GeSi2N4 (space group Imma) (+3.38% [010]/[001] shear strain) was studied in PBEsol (remark: without LO-TO splitting), where its highest Γ-point phonon frequency equals 905 1/cm.
An ultrathin sheet of WSeTe (in the TiSeTe lattice) was studied in LDA, where its E_vac − E_VBM equals 5.3 eV.
Within SevenNet-0 (machine-learned potential), Mn6AlGaC2 (space group P4/mmm) (remark: without LO-TO splitting) is found to have a highest Γ-point phonon frequency of 587 1/cm.
SnWO5 (space group I4mm) was studied in HSE06@PBE, where its calculated minimum direct energy gap equals 4.267 eV.
Within vdW-DF-C09, Ag2In3 (space group C2/m) (under 0.5 GPa pressure) is found to have a calculated electronic band gap of 0.0 eV.
Within PBE, Mn3Ni3Sn2 (space group Pm) (+2.4% uniaxial strain along [100]) is found to have a D(E) averaged from about 0.2 eV below to about 0.2 eV above EF of 0.725 states/eV per atom, a spin polarisation near the Fermi level of -3.20 %, a maximum local spin moment of 3.345 μB, an E_strained − E_unstrained of 2.941 meV/atom and a uniaxial stress (+ tensile, − compressive) of 2.712 GPa.
Within PET-OMat-S (machine-learned potential), GeSnSTe (space group P4/mmm) is found to have a volume of 27 A^3/atom.
WTi2VS8 (space group Cmm2) (+3.6% biaxial strain in the (001) plane) was studied in TPSS, where its D(E) averaged from about 0.4 eV below to about 0.4 eV above EF equals 0.611 states/eV per atom.
Within PBEsol, ordered Ge0.4Sn0.6O2 (space group Cmmm) (remark: doubtful: it includes the strain energy of another functional's geometry) is found to have a formation energy from the elements of -1.5 eV/atom.
Within PBEsol, TiNiSi (space group F-43m) (in the VNiSi lattice) is found to have a calculated minimum direct energy gap of 1.278 eV.
HfN (space group Fm-3m) (on the lattice of InN) was studied in PET-OMat-S (machine-learned potential), where its shear modulus (VRH average) equals 95.11 GPa, its isotropic Young's modulus in the Voigt–Reuss–Hill (VRH) scheme equals 238.4 GPa, its elastic constant C11 equals 292.7 GPa, its elastic constant C12 equals 95.28 GPa, its elastic constant C44 equals 92.79 GPa and its Hill-averaged Poisson ratio equals 0.253. Measurements on unstrained HfN (Fm-3m) find a C12 of 119 GPa (295 K, neutron scattering) and a C44 of 150 GPa (295 K, neutron scattering). Measurements on unstrained HfN (NaCl type, Fm-3m) find a Young's modulus of 464 GPa. Measurements on unstrained HfN (cubic, Fm-3m) find a shear modulus of 202 GPa and a Poisson's ratio of 0.25. Measurements on unstrained HfN (rock salt, Fm-3m) find a C11 of 679 GPa.
Within PET-MAD-S 1.6+D3(BJ) (machine-learned potential), KAgTe (space group P4/nmm) (under uniaxial strain of +1.5% in the [100] direction) is found to have a volume of 30 A^3/atom.
SiWO4 (space group Cmmm) (in the SiGeO4 lattice) was studied in SevenNet-0 (machine-learned potential), where its lowest optical phonon frequency at Γ (imaginary shown as negative) equals -200.4 1/cm.
Within PBEsol, an ultrathin sheet of PbFI (-1.5% equibiaxial in-plane strain) is found to have an E_vac − E_VBM of 6.4 eV.
Mg2CdZn3O6 (space group Pmmm) ((001) biaxial strain, ε = +0.8%) was studied in r²SCAN, where its volume equals 10 A^3/atom.
NbN (space group Fm-3m) was studied in PBEsol, where its mass per unit volume equals 8.460 g cm⁻³, its average nearest-neighbour interatomic distance equals 2.189 Å, its unit cell dimension a equals 4.378 Å and its ⟨d⟩ from the Nb site to its 6 NNs equals 2.189 Å. Experiment gives it a density of 8.4 g/cm³ (fcc, 298 K) and a = 4.388 Å (δ, NaCl type, N-deficient, NbN0.88-NbN0.98).
Within r²SCAN, alpha-quartz SiO2 is found to have a relative energy vs. the P6222 polymorph of -8.24 meV/atom.
ordered RuGe0.25Si0.75 (space group R3) ((0001) biaxial strain, ε = +3%) was studied in r²SCAN, where its unit cell dimension a equals 6.885 Å, its lattice parameter c equals 8.157 Å, its mass per unit volume equals 8.347 g cm⁻³, its average nearest-neighbour interatomic distance equals 2.403 Å, its minimum first-shell distance around Si equals 2.404 Å and its distance from Si to its farthest first-shell neighbor equals 3.042 Å.
Within LDA, β-tin Ge (space group I4_1/amd) is found to have a D(E) averaged from about 0.2 eV below to about 0.2 eV above EF of 0.418 states/eV per atom and an average Fermi velocity of 13.14 10⁵ m/s.
o-HfO2 (space group Pca2_1) was studied in PBEsol, where its calculated minimum direct energy gap equals 4.557 eV. Experimentally, HfO2 (phase not stated) has a smallest direct gap of 5.9 eV.
MgZnSbI (space group P3m1) was studied in PBEsol, where its volume equals 34 A^3/atom.
CrMnB4 (space group Pmmm) was studied in r²SCAN (remark: not the ground state; doubtful: it includes the strain energy of another functional's geometry), where its formation energy from the elements equals -0.3 eV/atom.
Within PBEsol, ordered CdS0.5Se0.5 (space group P3m1) (under uniaxial strain of +1.5% in the [0001] direction) is found to have a volume of 26 A^3/atom.
Ga2AlPAs2 (space group I-4m2) (-3.6% biaxial (100) strain at constant perpendicular cell length) was studied in HSE06@PBE, where its calculated electronic band gap equals 1.6 eV.
ScCu2InO4 (space group P-3m1) was studied in PBE0, where its calculated minimum direct energy gap equals 3.639 eV.
Within HSE06, a sheet of MoWSe4 (remark: doubtful: the k-points may have missed a band edge, or a crossing of bands) is found to have a calculated minimum direct energy gap of 0.369 eV.
Within PBEsol, PtFe (space group I41/amd) is found to have an intraband plasma frequency ωp (E ∥ c) of 5.678 eV, a direction-averaged ρλ of 8.974 10⁻¹⁶ Ω m², a basal-plane ρλ of 9.877 10⁻¹⁶ Ω m² and a c-axis resistivity scaling figure of merit (ρ0λ) of 7.586 10⁻¹⁶ Ω m².
Within PBEsol, FeAu2CdZn4 (space group R-3m) is found to have a mass per unit volume of 11.39 g cm⁻³, an average nearest-neighbour interatomic distance of 2.606 Å, a unit cell dimension a of 4.358 Å, a lattice parameter c of 21.89 Å and a ⟨d⟩ from the Fe site to its 8 NNs of 2.617 Å.
Within PBE+U, Mn2TiO5 (space group Cmcm) is found to have a unit cell dimension a of 3.767 Å, a b lattice parameter of 10.28 Å and a lattice parameter c of 9.820 Å.
FeF2 (space group P42/mnm) was studied in PBEsol (remark: not the ground state; doubtful: differences from other cells or methods may come from unequal k-meshes, smearings or other settings), where its bulk modulus K equals 112 GPa. Experimentally, it has a bulk modulus of 100 GPa (rutile, single crystal, 298 K, isothermal, high-pressure X-ray diffraction).
Sc3In2Al3N8 (space group C2/m) (C2/m configuration, 67% heteroatomic pairs) was studied in LDA (remark: doubtful: it includes the strain energy of another functional's geometry), where its energy relative to the C2/m ordering with 33% unlike pairs equals 12.53 meV/atom.
TiTa2Si6 (space group C222) (under uniaxial strain of +0.8% in the [100] direction) was studied in PW91, where its D(E) averaged from about 0.2 eV below to about 0.2 eV above EF equals 0.236 states/eV per atom.